Formula  Space group  Case  Method  Result  experiment
cubic TmN  Fm-3m, #225  -  PBE  lattice parameter a 4.826 Å; ρ 10.81 g cm⁻³; average nearest-neighbour interatomic distance 2.413 Å  a = 4.8 Å, density = 10.923 g/cm³ (X-ray)
GeSiO4  Cmmm  +1% uniaxial strain along [010]  PBEsol  lattice parameter a 6.068 Å; lattice parameter b 6.190 Å; lattice parameter c 2.777 Å; ρ 5.243 g cm⁻³; average nearest-neighbour interatomic distance 1.811 Å; smallest first-neighbour distance of silicon 1.801 Å  -
orthorhombic NbTa2TiO8  Immm, #71  -  r2SCAN  lattice parameter a 5.914 Å; lattice parameter b 6.802 Å; lattice parameter c 6.869 Å; ρ 7.580 g cm⁻³; average nearest-neighbour interatomic distance 2.009 Å; smallest first-neighbour distance of oxygen 1.996 Å  -
HfZrGe2O8  I-4  +0.8% biaxial strain in the (001) plane  PBE  lattice parameter a 4.952 Å; lattice parameter c 10.57 Å; ρ 6.954 g cm⁻³; average nearest-neighbour interatomic distance 1.869 Å; smallest first-neighbour distance of hafnium 2.159 Å; longest Hf–neighbour distance in the first coordination sphere 2.274 Å  -
Pb2ZrTiO6  Pmm2  -1% biaxial strain in the (010) plane  PBE  lattice parameter a 3.982 Å; lattice parameter b 8.027 Å; lattice parameter c 4.423 Å; ρ 7.629 g cm⁻³; average nearest-neighbour interatomic distance 2.040 Å; smallest first-neighbour distance of lead 2.489 Å  -
orthorhombic MoW2O9  Cmmm, #65  -0.8% biaxial strain in the (100) plane  PBE  lattice parameter a 7.478 Å; lattice parameter b 12.79 Å; lattice parameter c 3.799 Å; ρ 5.555 g cm⁻³; average nearest-neighbour interatomic distance 1.905 Å; smallest first-neighbour distance of tungsten 1.899 Å  -
MoSTe  -  2D sheet  PBEsol  lattice parameter a 3.317 Å; average nearest-neighbour interatomic distance 2.508 Å; distance between the outermost atomic planes 3.370 Å  -
trigonal Pb2Ag5O6  P-31m, #162  -1.5% biaxial strain in the (11-20) plane  PBE  lattice parameter a 6.018 Å; lattice parameter c 6.405 Å; ρ 8.534 g cm⁻³; average nearest-neighbour interatomic distance 2.169 Å; smallest first-neighbour distance of lead 2.271 Å; longest Pb–neighbour distance in the first coordination sphere 2.286 Å  unstrained Pb2Ag5O6 (P-31m): a = 5.941, c = 6.435 Å (diffraction)
orthorhombic Cd2MgSTe2  Imm2, #44  +3% biaxial strain in the (100) plane  PBE  lattice parameter a 4.383 Å; lattice parameter b 4.649 Å; lattice parameter c 19.28 Å; ρ 4.535 g cm⁻³; average nearest-neighbour interatomic distance 2.719 Å; smallest first-neighbour distance of magnesium 2.534 Å  -
cubic Ga12CoLu4  Im-3m, #229  -  PBE  lattice parameter a 8.489 Å  -
monoclinic AlZr6Sb  C2/m, #12  +1% biaxial strain in the (001) plane  PBEsol  lattice parameter a 10.31 Å; lattice parameter b 4.272 Å; lattice parameter c 8.513 Å; ρ 6.798 g cm⁻³; average nearest-neighbour interatomic distance 2.998 Å; smallest first-neighbour distance of antimony 3.083 Å  -
tetragonal AlLaO3  I4/mcm, #140  at 16 GPa  PBEsol  lattice parameter a 5.212 Å; lattice parameter c 7.408 Å; ρ 7.061 g cm⁻³; average nearest-neighbour interatomic distance 1.981 Å; mean distance between the lanthanum site and the 8 closest atoms 2.554 Å  AlLaO3 (perovskite, R-3c) at ambient pressure: density = 6.532 g/cm³ (from unit-cell volume)